Simulation summary

PBE0 gives niobium pentoxide [C2/m] a computed lowest direct bandgap of 4.800 eV. Measurements on Nb2O5 (orthorhombic, Pbam) find a band gap of 3.5 eV.
GW (G0W0 from PBE) predicts that hexagonal perovskite cesium magnesium chloride has a computed lowest direct bandgap of 7.736 eV. Experiment gives it a band gap of 8.5 eV.